Computed values

* cubic F₆FeZr: v2-sregTM electronic DOS in a window of about ±0.4 eV centered on the Fermi energy 0.505 states/eV per atom, spin polarisation of the electronic states near the Fermi level -100 %, maximum spin magnetic moment on a single atom 3.725 μ_B
* CHf₄O in Pmm2: MACE-MPA-0 (machine-learned potential) maximum phonon frequency at Γ (simulation cell) 525.9 1/cm, total energy with respect to the I41md-ordered phase -0.628 meV per atom
* GeMgO₆Te in P312: SevenNet-l3i5 (machine-learned potential) (remark: without LO-TO splitting) maximum zone-center phonon frequency (no LO-TO splitting) 670 1/cm
* ordered Hf₀.₅Ti₀.₅Cr₂ in Pmma, -4.5% uniaxial strain parallel to [100]: r²SCAN electronic DOS in a window of about ±0.4 eV centered on the Fermi energy 0.638 states/eV per atom, E_strained − E_unstrained 18.09 meV per atom, uniaxial stress (tension positive) -8.921 GPa
* MnO₃Sr₂ in C2/c: rigid-ion Morse (force field) (remark: not the ground state) bulk modulus K 63 GPa
* Pd₅TeV in P4/mmm, +0.75% uniaxial strain parallel to [001]: r²SCAN electronic DOS in a window of about ±0.4 eV centered on the Fermi energy 0.723 states/eV per atom, maximum spin magnetic moment on a single atom 1.892 μ_B
* Mg2Pb2P3As in C2: LDA (remark: doubtful: the gap is so narrow that the bands may be inverted) electron band mass 0.04 m0
* B₂O₉S₂ in C2: rev-vdW-DF2 electron band mass 0.68 m0
* BiCu₂LaO₂Te₂ in Cm: SOGGA (remark: doubtful: it includes the strain energy of another functional's geometry) total energy with respect to the P4mm-ordered phase -4.532 meV per atom
* Br₂Cl₄Rb₂Te in I4/mmm, +1.6% uniaxial strain parallel to [110]: TASK calculated minimum vertical band gap 3.392 eV
* CuRu₅W₂ in Amm2: GGA-PBEsol (remark: without LO-TO splitting) maximum zone-center phonon frequency (no LO-TO splitting) 260 1/cm
* C₁₂H₄I₄O₂S₄ in P-1: r²SCAN+D4 V/N 17.0 Å³ per atom; vs experiment: volume 17.76 Å³/atom (300 K, diffraction)